TiTaTe [P4/nmm] / r2SCAN+D3(BJ) / cell parameter a 3.453 Å / unit-cell edge length c 10.51 Å / ρ 9.442 g/cm3 / ⟨d_NN⟩ 2.824 Å / mean Ta–neighbor distance (14 nearest neighbors) 3.066 Å
Fe4ZnGa [C2/m], (100) facet, 10.5 Å film / PBEsol+DMFT / largest local d moment surviving at long times in the paramagnet 2.419 Bohr magnetons / largest unscreened (instantaneous) d-shell local moment 2.645 Bohr magnetons
ZrWMo2S8 [P-6m2], substitutional N on the S site (site 1 of 4), 1 in 24 / r2SCAN+SOC (remark: doubtful: the cells may differ in a second way, such as a distortion that only some of them made, so their differences needn't come from the stated change) / mean density of states in a window of roughly ±0.4 eV centred on E_F 0.141 states/eV per atom
Mn2Ga2Ge [P-3m1], neutral Ge self-interstitial, 30-atom cell / hybrid DFT (HSE06) / mean density of states in a window of roughly ±0.4 eV centred on E_F 0.354 states/eV per atom / spin polarization near E_F -19.46 % / total spin magnetic moment of the cell 37.18 Bohr magnetons / maximum atom-resolved spin moment 3.705 Bohr magnetons
Ni12Sn3Sb [P4/mmm] / PET-OMat-S (machine-learned potential) / incompressibility 164 GPa
NbNi8 [I4/mmm], (100) facet, 15.0 Å film / BEEF-vdW (remark: doubtful: it includes the strain energy of another functional's geometry) / specific surface energy 2.37 J m⁻²
RhInBi [F-43m], (110) facet, 20.5 Å film / HSE12 (remark: doubtful: it includes the strain energy of another functional's geometry) / specific surface energy 0.82 J m⁻²
lutetium disilicate [P21/c], (010) facet, 5.3 Å film / PBEsol+D3 / VBM depth below vacuum 6.20 eV
Sr4N2BrI [R-3m], neutral Sr self-interstitial, 32-atom cell / B1WC / computed widest DOS gap near the Fermi level E_F 1.752 eV / computed energy gap between occupied and unoccupied states 0.000 eV / total spin magnetic moment of the cell 2 Bohr magnetons / maximum atom-resolved spin moment 0.246 Bohr magnetons
palmierite-type Ba3Nb2O8, substitutional Sn on the Nb site, 1 in 4 / DFT-PBEsol / total spin magnetic moment of the cell 1 Bohr magnetons / maximum atom-resolved spin moment 0.231 Bohr magnetons
M'-lutetium orthotantalate / DFT (r2SCAN) / cell parameter a 5.069 Å / b 5.421 Å / unit-cell edge length c 5.252 Å; vs experiment: a = 5.237, b = 5.424, c = 5.058 Å (M'-type fergusonite, P2/a, ceramic, P2/a setting, powder XRD, on the paper's own axes)
Sc6Sn2O [P-3m1], neutral interstitial H, 27-atom cell, from the pure elements / SCAN (remark: doubtful: it includes the strain energy of another functional's geometry) / formation energy -0.73 eV
Cd2Zn3S3Se2 [R3m], substitutional Al on the Cd site (next to 4 S), 12.5% Al / SG4 / computed widest DOS gap near the Fermi level E_F 0.556 eV / computed energy gap between occupied and unoccupied states 0.000 eV
SrZn2As2, (100) surface slab, about 8 Å thick (on the ordered crystal's own axes), with P for the outermost As / DFT (LDA) / computed minimum direct band gap 0.234 eV
Cu2ZrSSeTe [P-1] / rVV10 / computed energy gap between occupied and unoccupied states 0.146 eV
TaPd [P4/mmm], (110) facet, 7.9 Å film / hybrid DFT (HSE06) / mean density of states in a window of roughly ±0.2 eV centred on E_F 0.855 states/eV per atom